First-principles data

At the PBE+U level, blue bronze K3Mo10O30 shows an atomic volume of 15.1 Å^3/atom. In the lab, it shows a volume of 14.08 Å³/atom (diffraction). At the HSE06+D3 level, cotunnite-type PbBr2 (Pnma, #62) shows an atomic volume of 29.4 Å^3/atom. As measured, it has a volume of 30.34 Å³/atom (diffraction). According to r²SCAN+U, Ba2YCu3O7 (Pmmm) has an atomic volume of 13.3 Å^3/atom. Experimentally, it has a volume of 13.24 Å³/atom (diffraction). At the HSE06 hybrid DFT level, Rb2CuCl4 (Cmce, #64) shows an atomic volume of 29.9 Å^3/atom. In experiments on Rb2CuCl4 (Cmce), the volume is 28.70 Å³/atom (diffraction). According to PBE0, In(OH)3 (R-3, #148) has an atomic volume of 9.1 Å^3/atom. At the r²SCAN+D3 level, cubic TiBr4 shows an atomic volume of 34.8 Å^3/atom. In the lab, TiBr4 (Pa-3) shows a volume of 35.67 Å³/atom (diffraction). At the HSEsol level, TlGaTe2 (I4/mcm) shows an atomic volume of 29.9 Å^3/atom. In the lab, it shows a volume of 30.48 Å³/atom (diffraction). According to optB86b-vdW, LaPd2As2 (I4/mmm) has an atomic volume of 19.4 Å^3/atom. According to r²SCAN+D4, MnGeP2 chalcopyrite has an atomic volume of 20.3 Å^3/atom. At the B3LYP level, Na2Te (Fm-3m, #225) shows an atomic volume of 33.1 Å^3/atom. As measured, it has a volume of 32.42 Å³/atom (diffraction). At the r2SCAN meta-GGA level, diaoyudaoite (NaAl11O17) shows an atomic volume of 10.6 Å^3/atom. In the lab, it shows a volume of 10.53 Å³/atom (diffraction). At the r²SCAN+rVV10 level, BaV2O6·H2O (P2_12_12_1, #19) shows an atomic volume of 13.1 Å^3/atom.